Computed values

Compound, Space group, Case, Method, Remark, Result, measured
α-GeSe, Pnma, "Pt substituting for Ge, 6.25% Pt", HSE, -, calculated largest spacing between adjacent energy levels near the Fermi level 1.183 eV; calculated HOMO-LUMO energy gap ΔEHL 1.183 eV, "undoped GeSe (Pnma): band gap 1.13 eV (single crystal, room-temperature absorption)"
CaY2HfAs4, "P2/m, monoclinic", "bismuth at the calcium position (BiCa), substituted fraction x = 1/4", GGA-PBEsol, -, mean density of states in a window of roughly ±0.4 eV centred on EF 0.166 states/eV per atom, -
Sb5Se8, "F-43m, cubic", -, GGA-PBEsol, -, minimum optical phonon frequency ω_min at the Γ point (imaginary modes negative) 35.82 cm^-1, -
Pd4GeSi3, "Pm, monoclinic", "zinc at the silicon position (ZnSi) (site 3 of 3), substituted fraction x = 1/12", GGA-PBEsol, -, mean density of states in a window of roughly ±0.4 eV centred on EF 0.256 states/eV per atom, -
SrWO4, C2/c, "Pt substituting for W, 1 in 4", GGA-PBEsol, -, substitution energy E_sub 10.30 eV, -
MgPt2In, "I4/mmm, tetragonal", -, r²SCAN, -, formation energy from the elements -0.75 eV/atom, -
VCrFe10Pd4, "Cmmm, orthorhombic", -, PET-OMat-S (machine-learned potential), doubtful: it relaxed to a cell whose proportions differ from the given one's by over 8%, formation energy from the elements 0.03 eV/atom, -
Zn3SiGe2P6, "C2, monoclinic", -, optB86b-vdW, -, calculated bandgap energy 0.35 eV, -
Mg2ScTiRh2Pt2, "P-42m, tetragonal", -, MS-B86bl, doubtful: it includes the strain energy of another functional's geometry, "E_mix (ref. MgScRhPt and MgTiRhPt, both P-42m) 11.64 meV per atom", -
In4Ga4Se5Te3, "Pm, monoclinic", -, HSE06+D3(BJ), -, calculated largest spacing between adjacent energy levels near the Fermi level 1.089 eV; calculated HOMO-LUMO energy gap ΔEHL 1.089 eV, -
SrMnF6, "R-3m, rhombohedral", -, PBEsol+U, -, elastic stiffness coefficient c33 155.6 GPa; elastic stiffness coefficient c44 27.08 GPa; maximum local spin moment 2.829 μB; Poisson's ratio (Voigt–Reuss–Hill average) 0.324; vL (polycrystal) 4.878 km s⁻¹; transverse elastic wave velocity in the polycrystal 2.490 km s⁻¹, -
TaMoS3Se, Cm, "I substituting for S (site 1 of 3), 1 in 18", PET-MAD-S 1.6 (machine-learned potential), doubtful: it includes the strain energy of another functional's geometry, substitution energy E_sub 0.89 eV, -
SrMnSb2, P4/nmm, "(100) surface, 4.4 Å film", SCAN+rVV10, not the ground state, net spin moment 1.04 Bohr magnetons per atom, -
RuCo3Cu(11-20) surface, "R3m, rhombohedral", 6.3 Å thick film, GGA-PBEsol, -, net spin moment 1.05 Bohr magnetons per atom, -
Ti5In2, C2/m, "Ga substituting for In, 1 in 8", r²SCAN+D3(BJ)+SOC, -, mean density of states in a window of roughly ±0.4 eV centred on EF 1.011 states/eV per atom, -
Co5Si(101) surface, "P4/mmm, tetragonal", 9.9 Å thick film, GGA-PBEsol, -, work function φ 4.59 eV, -
Pt3Ni5, "R3m, rhombohedral", -, MACE-MPA-0 (machine-learned potential), -, elastic stiffness coefficient c44 65.96 GPa; Poisson's ratio (Voigt–Reuss–Hill average) 0.337; vL (polycrystal) 4.851 km s⁻¹; transverse elastic wave velocity in the polycrystal 2.408 km s⁻¹; elastic-constant Debye temperature TD 341.6 K, -
Sr2Sc4SO7, "C2/m, monoclinic", -, MACE-MPA-0 (machine-learned potential), -, transverse elastic wave velocity in the polycrystal 3.778 km s⁻¹; elastic-constant Debye temperature TD 521.9 K, -
Ta4WMn5, P4/mmm, -, PET-OMat-S (machine-learned potential), -, formation energy from the elements -0.22 eV/atom, -
LiLa2FeO6, "R-3, rhombohedral", "calcium at the lanthanum position (CaLa), substituted fraction x = 1/8", GGA-PBEsol, not the ground state, net spin magnetization integrated over the cell 13 μB; maximum local spin moment 2.203 μB, -
As2S5, "Fdd2, orthorhombic", "selenium at the sulfur position (SeS) (next to 2 As), substituted fraction x = 1/30", MS-PBEl, doubtful: it includes the strain energy of another functional's geometry, substitution energy E_sub 0.01 eV, -
MnPt2O6, "P-31m, trigonal", -, HSE, -, maximum local spin moment 2.772 μB, -
MnCu4In, P63mc, "(10-10) surface, 12.7 Å film", r²SCAN, -, work function φ 4.40 eV, -
TiVN(100) surface, "P21/c, monoclinic", 10.0 Å thick film, SevenNet-l3i5 (machine-learned potential), -, E_surf 1.88 J/m2, -
phi-AgIn2, -, "mercury at the indium position (HgIn), substituted fraction x = 1/16", EV93, -, mean density of states in a window of roughly ±0.4 eV centred on EF 0.369 states/eV per atom, -
Ba5Bi2O2, "P4/mmm, tetragonal", "neutral vacancy on the oxygen sublattice (VO), relative to the pure elements, supercell of 36 atoms", r²SCAN+rVV10, doubtful: it includes the strain energy of another functional's geometry, defect formation enthalpy ΔHf 5.78 eV, -
BaPd2Ga, R-3m, -, GGA-PBEsol, -, elastic-constant Debye temperature TD 201.6 K, -
ZnCrAlS4, "Imma, orthorhombic", "silicon at the aluminum position (SiAl), substituted fraction x = 1/4", MS-PBEl, -, net spin magnetization integrated over the cell 11 μB; maximum local spin moment 2.824 μB, -
Ti3PdAl2, -, "(100)-oriented film, thickness ≈ 10 Å, indexed as {110} in the underlying tetragonal cell, Zn substituted for the outermost Al", GGA-PBEsol, -, net spin moment 0.24 Bohr magnetons per atom, -
YIrZn, "P31m, trigonal", -, r²SCAN, -, mean density of states in a window of roughly ±0.4 eV centred on EF 0.448 states/eV per atom, -
Mg2Au, Pnma, -, GGA-PBEsol, -, mean density of states in a window of roughly ±0.4 eV centred on EF 0.334 states/eV per atom, -
6H-BaFeO3, P63/mmc, -, PBEsol+DMFT, -, largest paramagnetic-state d-shell local moment at long times 4.425 μB; maximum short-time (τ = 0) d-shell moment 4.489 μB, -